Computed values

compound	symmetry	case	theory	average volume per atom [Å³ per atom]	lab value
rock salt GeSe	Fm3̄m, #225	-	GGA-PBEsol	21.4	GeSe (Pnma): volume = 22.57 Å³/atom (diffraction)
Ni7Ge2Si2	P3m1	at 6 GPa	PET-OMat-S (machine-learned potential)	11.6	-
hexagonal S₂SnTa	P6₃/mmc, #194	-	GGA-PBE	21.4	volume = 20.49 Å³/atom (diffraction)
orthorhombic CdSSeZn	Pmm2, #25	-	Stillinger-Weber (force field)	23.8	-
rhodochrosite (CMnO₃)	R3̄c, #167	-1% biaxial strain in the (10-10) plane	MACE-MPA-0 (machine-learned potential)	10.9	unstrained CMnO3 (R-3c): volume = 10.29 Å³/atom (295 K, diffraction)
rhombohedral CdMgO₆Sn₂	R3, #146	-	PBE+D3	12.4	-
MgScAlO4	Aem2	at 6 GPa	GGA-PBE	10.9	-
monoclinic BFeNi	Cm, #8	-	MACE-MPA-0 (machine-learned potential)	8.9	-
monoclinic ordered In₀.₇₅Ga₀.₂₅N	Pm, #6	+2% biaxial strain in the (001) plane	GFN1-xTB (tight binding)	16.5	-
inverse spinel Ga₂MgO₄	Imma, #74	-	GGA-PBEsol	10.1	-
hexagonal Al₃C₅Zr₃	P6₃/mmc, #194	-1% biaxial strain in the (0001) plane	PET-MAD-S 1.6 (machine-learned potential)	12.1	-
tetragonal La₂MoSbSe₂	P4̄m2, #115	at 1 GPa	GGA-PBE	26.2	-
rhombohedral AlGa₂InSe₆	R3, #146	+0.8% biaxial strain in the (0001) plane	PET-MAD-S 1.6 (machine-learned potential)	22.5	-
orthorhombic F₆LiMg₂Na	Amm2, #38	+2% biaxial strain in the (100) plane	PBEsol+D3	10.7	-
monoclinic C₃HfTaW	C2/c, #15	-	optB88-vdW	11.4	-
cubic Na₂O	Pn3̄m, #224	-	LDA	19.8	Na2O (Fm-3m): volume = 14.25 Å³/atom (diffraction)
trigonal C₃HfVW	P3̄m1, #164	-	GGA-PBE	10.6	-
rhombohedral LiNaNb₂O₆	R3, #146	-	GGA-PBEsol	11.3	-
rock salt NZr	Fm3̄m, #225	+2% uniaxial strain along [110]	PET-OMAD-S (machine-learned potential)	11.9	unstrained NZr (Fm-3m): volume = 11.99 Å³/atom (diffraction)
monoclinic Bi₃Li₂NaS₆	C2/m, #12	+3% biaxial strain in the (010) plane	MACE-MPA-0 (machine-learned potential)	23.8	-
VMoGe4	Pmc21	-	PET-OMat-S (machine-learned potential)	15.8	-
monoclinic ordered Hf₀.₅Zr₀.₅O₂	P2₁/c, #14	-	MACE-MPA-0 (machine-learned potential)	13.0	-
trigonal Co₂Fe₃Pd	P3̄m1, #164	-	GGA-PBE	12.4	-
Nb2Ti3N5	I4/mmm	-	LDA	9.6	-
orthorhombic Ge₄HfNb₃	Pmmn, #59	-	GGA-PBEsol	16.9	-
antiperovskite AlCGd₃	-	-	GGA-PBE	24.1	-
tetragonal Co₂NiRuSi₈	P4/mmm, #123	at 8 GPa	GFN1-xTB (tight binding)	13.9	-
trigonal AlIn₇P₃Sb₅	P3m1, #156	+1.6% biaxial strain in the (0001) plane	GGA-PBEsol	30.7	-
AsI3	R-3	-0.8% uniaxial strain along [1-100]	r2SCAN+D3(BJ)	38.3	unstrained AsI3 (R-3): volume = 40.19 Å³/atom (diffraction)
orthorhombic CrF₇Li₂Mg	Ima2, #46	-	PBE+U	12.2	-
fcc Pd	-	-2% biaxial strain in the (110) plane	GGA-PBEsol	14.3	unstrained Pd (Fm-3m): volume = 14.75 Å³/atom (diffraction)
tetragonal AlCu₂GaTe₄	I4̄, #82	+0.5% biaxial strain in the (001) plane	PET-OMat-S (machine-learned potential)	28.2	-